Simulation summary

Measurements on MgSe (zincblende, F-43m) at ambient pressure find a band gap of 4.0 eV.
Task: estimate the HSE06 result for rock-salt MgSe (Fm-3m, no. 225) (P = 6 GPa).
Answer: calculated bandgap energy 2.8 eV

As measured, NbAs2 (C2/m) has a band gap of 0 eV (a metal, no gap).
Task: estimate the optB88-vdW result for NbAs2 (C2/m, no. 12).
Answer: calculated bandgap energy 0.0 eV

Experiment gives Al0.5In0.5P (alloy, F-43m) a smallest direct gap of 2.69 eV (film, 5 K).
Task: estimate the GW (G0W0@PBE) result for InAlP2 (P-4m2, no. 115).
Answer: calculated bandgap energy 2.2 eV

Q: What does HSEsol give for In2PN (P-4m2, no. 115)?
A: The calculated bandgap energy is 0.0 eV.

When YCu (Pm-3m) is measured, the band gap is 0 eV (B2 (CsCl type), a metal, no gap).
Q: What does LAK give for B2 YCu?
A: The calculated bandgap energy is 0.0 eV.

Experiment gives CeO2 (Fm-3m) a band gap of 3.19 eV.
Q: What does HSEsol give for ceria (CeO2)?
A: The calculated bandgap energy is 3.5 eV.

In experiments on LuC2 (I4/mmm), the band gap is 0 eV (a metal, no gap).
Q: What does r2SCAN give for CaC2-type LuC2?
A: The calculated bandgap energy is 0.0 eV.

When ZnS0.5Te0.5 (alloy) is measured, the band gap is 2.36 eV.
Task: estimate the PBE0 result for Zn2STe (P3m1, no. 156).
Answer: calculated bandgap energy 1.7 eV

In experiments on unstrained ZnS (2H, P63mc), the band gap is 3.91 eV (2 K, gap at Gamma).
Task: estimate the PBEsol result for wurtzite ZnS (P63mc) (+0.75% biaxial strain in the (0001) plane).
Answer: calculated bandgap energy 2.2 eV

Q: What does GW (G0W0@PBE) give for MgHgS2 (P-4m2) (+2% biaxial strain in the (001) plane, other dimensions held)?
A: The calculated bandgap energy is 1.9 eV.

When unstrained TiH2 (Fm-3m) is measured, the band gap is 0 eV (metallic, no gap).
Q: What does LDA give for fluorite-type TiH2 (-3% equibiaxial strain in (001))?
A: The calculated bandgap energy is 0.0 eV.

Q: What does PBEsol give for chalcopyrite AlGaN2?
A: The calculated bandgap energy is 2.9 eV.

When ZnO (F-43m) is measured, the band gap is 3.27 eV (zinc blende).
Task: estimate the PBE0@PBE result for zinc-blende ZnO.
Answer: calculated bandgap energy 3.2 eV

In experiments on HfSiO4 (amorphous) at ambient pressure, the band gap is 6.0 eV.
Task: estimate the WC result for HfSiO4 (I41/amd, no. 141) (P = 6 GPa).
Answer: calculated bandgap energy 5.3 eV

Q: What does r2SCAN give for AlBN2 (P3m1)?
A: The calculated bandgap energy is 4.8 eV.

Experiment gives unstrained LiAl (NaTl type, Fd-3m) a band gap of 0 eV (metallic, no gap).
Task: estimate the r2SCAN result for β-LiAl (Fd-3m, no. 227) (-2% equibiaxial strain in (001)).
Answer: calculated bandgap energy 0.0 eV